Task: estimate the vdW-DF-cx result for As substituting for Mo in A15 Mo3Ge (Pm-3n) (1 in 24).
Answer: N(E) within ~0.4 eV of E_F 0.509 states/eV per atom

Q: What does LDA give for silver replacing lead (AgPb) in monoclinic Ti3PbO7 (#11) (substituted fraction x = 1/4)?
A: The total spin magnetic moment of the cell is 0.998 μ_B and the largest local magnetic moment (spin contribution) is 0.366 μ_B.

Q: What does EV93 give for palladium replacing tin (PdSn) in rutile SnO2 (substituted fraction x = 1/8)?
A: The theoretical maximum bandgap in the neighbourhood of the Fermi energy is 1.193 eV and the theoretical electronic gap between occupied and empty levels is 1.193 eV.
As measured, undoped SnO2 (rutile, P42/mnm) has a band gap of 3.8 eV (powder, UV-vis-NIR diffuse reflectance).

Q: What does PET-OMAD-S (machine-learned potential) give for triclinic Sc2GeTe4 (#2)?
A: The E_form is -0.87 eV per atom.

Task: estimate the EAM (force field) result for orthorhombic CoWTi2 (#65).
Answer: volume 15.7 Å³ per atom

Task: estimate the r2SCAN+rVV10 result for a neutral molybdenum vacancy defect (VMo) in trigonal MoTaS3Se (#164) (36-atom supercell, referenced to the pure elements).
Answer: E_form 6.04 eV

Task: estimate the MACE-MPA-0 (machine-learned potential) result for the (100) surface plane of tetragonal Ga2ZnMn5 (#139) (film 9.4 angstroms in thickness).
Answer: surface formation energy 1.62 J/m2

Q: What does GGA-PBEsol give for the (11-20) surface plane of trigonal MnTlAsI6 (#149) (film 3.7 angstroms in thickness)?
A: The largest local magnetic moment (spin contribution) is 4.325 μ_B.

Task: estimate the GGA-PBEsol result for the (110) surface of Sc2TiRh3 (P4/mmm) (8.8 Å film).
Answer: surface formation energy 1.77 J/m2

Task: estimate the PET-OMAD-S (machine-learned potential) result for tetragonal Ru3Nb2Y (#123).
Answer: bulk modulus K 163 GPa

Q: What does GGA-PBEsol give for silver replacing rhodium (AgRh) in rhombohedral ZnRh2Ba (#166) (6.25% Ag doping)?
A: The N(E) within ~0.4 eV of E_F is 0.642 states/eV per atom.

Task: estimate the WC result for Sr substituting for Mo in Mo (Im-3m) (3.12% Sr).
Answer: N(E) within ~0.4 eV of E_F 0.634 states/eV per atom

Task: estimate the r²SCAN result for orthorhombic Al5Ru6Ti (#65).
Answer: N(E) within ~0.4 eV of E_F 0.695 states/eV per atom

Task: estimate the GGA-PBEsol result for the (11-20) surface of Zr4C2SbS (P-6m2) (5.1 Å film).
Answer: workfunction 3.69 eV

Task: estimate the HSE06 result for monoclinic Zr2Hf4C3O2 (#5).
Answer: theoretical band gap 0.00 eV

Q: What does SevenNet-l3i5+D3(BJ) (machine-learned potential) give for a neutral S-on-Mo antisite in W3MoS8 (P-6m2) (48-atom cell, from the pure elements)?
A: The E_form is 5.39 eV.

Q: What does HSE06 give for triclinic KCl2 (#2)?
A: The theoretical band gap is 3.83 eV.

Task: estimate the GGA-PBEsol result for Ni substituting for Ga (site 1 of 3) in Ga7Te10 (R32) (1 in 14).
Answer: energy of substitution 1.47 eV

Task: estimate the HSE06 result for tetragonal PtK2H4 (#136).
Answer: volume 18.5 Å³ per atom

Task: estimate the N12 result for tetragonal SnCu2Au2 (#107).
Answer: N(E) within ~0.4 eV of E_F 0.289 states/eV per atom

Q: What does HSE06 give for the (10-10) surface plane of trigonal Cu2RhSc3 (#164) (film 11.8 angstroms in thickness) (remark: doubtful: it includes the strain energy of another functional's geometry)?
A: The surface formation energy is 1.61 J/m2.

Q: What does HISS give for the (11-20) surface plane of trigonal CdGeTeO6 (#149) (film 7.6 angstroms in thickness) (remark: doubtful: it includes the strain energy of another functional's geometry)?
A: The surface formation energy is 1.55 J/m2.

Task: estimate the GGA-PBEsol result for the (110) surface plane of cubic SnPtSc (#216) (film 11.2 angstroms in thickness).
Answer: N(E) within ~0.2 eV of E_F 0.702 states/eV per atom

Task: estimate the r2SCAN+SOC result for V substituting for Nb in SnNb2O6 (C2/c) (1 in 8).
Answer: theoretical maximum bandgap in the neighbourhood of the Fermi energy 1.510 eV and theoretical electronic gap between occupied and empty levels 1.510 eV
Experiment gives undoped SnNb2O6 (C2/c) an optical gap of 2.3 eV (powder, diffuse reflectance).